NaLiHfF6 (P312)
functional: HSE06
computed VBM–CBM gap: 10.06 eV

tetragonal Co1 Cu8 (I4/mmm), with the lattice vectors of CoNi8
functional: HSE06
net magnetization: 0.21 μB/atom

hexagonal N2 S1 Zr3 (P63/mmc)
functional: revTPSS
remark: doubtful: it includes the strain energy of another functional's geometry
formation enthalpy: -1.79 eV atom⁻¹

cubic GeSe2 (germanium diselenide) (Pa-3)
functional: r²SCAN
minimum optical phonon frequency ω_min at the Γ point (imaginary modes negative): -66.33 cm⁻¹

BaLaRuO4 (I4mm)
functional: PBEsol
atomic volume: 14.1 Å³/atom

MgGa2 (R32)
functional: vdW-DF-cx
electronic DOS in a window of about ±0.2 eV centered on the Fermi energy: 0.344 states/eV per atom

trigonal Bi4 Ge1 Te7 (P-3m1)
functional: HSE06
computed direct band gap: 0.951 eV
lab value: band gap = 0.21 eV (powder, temperature dependence of resistivity in the intrinsic region)

trigonal As2 S6 Sn3 (P-3)
functional: r²SCAN
stiffness matrix element C33: 53.50 GPa
stiffness matrix element C44: 20.71 GPa
Poisson's ratio (Hill): 0.331
longitudinal wave speed c_L in a polycrystal: 3.482 km/s
S-wave velocity of the polycrystalline material: 1.752 km/s
Debye temperature from elastic constants: 198.4 K

Sr2LaRuO6 (P-1)
functional: PBEsol
remark: not the ground state
maximum atom-resolved spin moment: 1.682 μ_B

Cd5ZnS4Se2 (Pmm2)
functional: BEEF-vdW
directionally averaged hole effective mass (harmonic mean): 0.271 m₀

rhombohedral Be3 Cd2 S2 Te3 (R3m)
functional: PET-OMAD-S+D3(BJ) (machine-learned potential)
bulk modulus B_0: 60 GPa

tetragonal Cu1 Hf1 Pd2 (I4/mmm)
functional: PBEsol
mean ρ_0 × λ over crystal directions: 13.67 10⁻¹⁶ Ω m²
in-plane ρ_0 × λ (⊥ c): 14.95 10⁻¹⁶ Ω m²
ρλ along the c-axis: 11.66 10⁻¹⁶ Ω m²
Poisson's ratio (Hill): 0.328
longitudinal wave speed c_L in a polycrystal: 4.750 km/s
S-wave velocity of the polycrystalline material: 2.402 km/s